When the scandium indium gallium sulfide Sc2InGaS6 (R3) is calculated with r²SCAN, the density is 3.715 g/cc, the mean nearest-neighbour (NN) spacing is 2.486 Å, the lattice constant a is 6.445 Å, the unit cell dimension c is 17.40 Å and the mean distance d_avg of the 4 nearest atoms from the S site is 2.581 Å.
When PbGeSi2O8 (C2) is calculated with GGA-PBEsol, the density is 4.260 g/cc, the mean nearest-neighbour (NN) spacing is 1.689 Å, the lattice constant a is 6.956 Å, the cell parameter along the b axis is 6.997 Å, the unit cell dimension c is 7.432 Å and the lattice angle β of the conventional cell is 90.24 °.
Measurements on PbSiO3 (alamosite, monoclinic, P2/c) find a density of 6.49 g/cm³. We ran DFT-LDA on lead metasilicate (Pm-3m) and found that its density is 9.438 g/cc, its mean nearest-neighbour (NN) spacing is 1.992 Å, its lattice constant a is 3.680 Å and its mean distance d_avg of the 6 nearest atoms from the Si site is 1.840 Å.
We ran GGA-PBEsol on the magnesium platinum arsenide Mg3Pt3As4 (P-43m) and found that its density is 7.637 g/cc, its mean nearest-neighbour (NN) spacing is 2.542 Å, its lattice constant a is 5.927 Å and its mean distance d_avg of the 4 nearest atoms from the Pt site is 2.453 Å.
We ran GGA-PBEsol on intermetallic Mg3PdNi8 (P-4m2) and found that its density is 7.240 g/cc, its mean nearest-neighbour (NN) spacing is 2.481 Å, its lattice constant a is 4.718 Å, its unit cell dimension c is 6.686 Å and its mean first-shell distance at the Ni site is 2.489 Å.
When OsP2 (Pnnm) is measured, the density is 9.541 g/cm³ (x-ray) and a = 5.101, b = 5.902, c = 2.918 Å (on the paper's own axes). When marcasite-type OsP2 (Pnnm) is calculated with GGA-PBEsol, the density is 9.591 g/cc, the mean nearest-neighbour (NN) spacing is 2.275 Å, the lattice constant a is 5.095 Å, the cell parameter along the b axis is 5.889 Å, the unit cell dimension c is 2.911 Å and the mean distance d_avg of the 6 nearest atoms from the Os site is 2.364 Å.
We ran GGA-PBE on TaC2 (P6/mmm) and found that its density is 12.29 g/cc, its mean nearest-neighbour (NN) spacing is 2.052 Å, its lattice constant a is 3.242 Å, its unit cell dimension c is 3.042 Å and its mean distance d_avg of the 3 nearest atoms from the C site is 1.872 Å.
When Mg3HgF8 (C2/m) is calculated with GGA-PBEsol, the density is 4.802 g/cc, the mean nearest-neighbour (NN) spacing is 2.013 Å, the lattice constant a is 9.358 Å, the cell parameter along the b axis is 6.455 Å, the unit cell dimension c is 4.872 Å and the lattice angle β of the conventional cell is 90.77 °.
We ran r²SCAN on YAl4N5 (C2/m) and found that its density is 4.494 g/cc, its mean nearest-neighbour (NN) spacing is 2.010 Å, its lattice constant a is 9.789 Å, its cell parameter along the b axis is 2.961 Å, its unit cell dimension c is 7.603 Å and its lattice angle β of the conventional cell is 116.5 °.
We ran GGA-PBEsol on intermetallic Pd3Bi2CuSn2 (Pmm2) and found that its density is 10.43 g/cc, its mean nearest-neighbour (NN) spacing is 2.694 Å, its lattice constant a is 4.045 Å, its cell parameter along the b axis is 6.833 Å, its unit cell dimension c is 5.980 Å and its mean distance d_avg of the 12 nearest atoms from the Bi site is 3.236 Å.
When rubidium hexabromoantimonate(IV) (Fm-3m) (-1% isotropic strain within the (001) plane) is calculated with GGA-PBEsol, the density is 4.327 g/cc, the mean nearest-neighbour (NN) spacing is 2.906 Å, the minimum first-shell distance around Sb is 2.673 Å, the maximum distance from Sb to its first-shell neighbors is 2.682 Å and the strain component in the direction normal to (001) is 1.079 %.
When Zn2AsBr (R3m) is calculated with DFT-LDA, the density is 5.021 g/cc, the mean nearest-neighbour (NN) spacing is 2.402 Å, the lattice constant a is 4.058 Å, the unit cell dimension c is 19.87 Å and the mean first-shell distance at the Zn site is 2.341 Å.
We ran GGA-PBEsol on TiTaO4 (Cmmm) and found that its density is 7.317 g/cc, its mean nearest-neighbour (NN) spacing is 1.996 Å, its lattice constant a is 6.612 Å, its cell parameter along the b axis is 6.742 Å, its unit cell dimension c is 2.981 Å and its mean distance d_avg of the 6 nearest atoms from the Ta site is 2.010 Å.
We ran GGA-PBEsol on O5SbTa (I4mm) and found that its density is 4.931 g/cc, its mean nearest-neighbour (NN) spacing is 1.894 Å, its lattice constant a is 5.283 Å, its unit cell dimension c is 9.235 Å and its mean distance d_avg of the 5 nearest atoms from the Sb site is 1.911 Å.
We ran GGA-PBE on HfZrN2 (P-3m1) (P-3m1 order with 25% unlike pairs) and found that its density is 10.38 g/cc and its mean nearest-neighbour (NN) spacing is 2.278 Å.
We ran GGA-PBEsol on Mg4SSe3 (P-43m) and found that its density is 3.016 g/cc, its mean nearest-neighbour (NN) spacing is 2.505 Å, its lattice constant a is 5.864 Å and its mean distance d_avg of the 4 nearest atoms from the Mg site is 2.540 Å.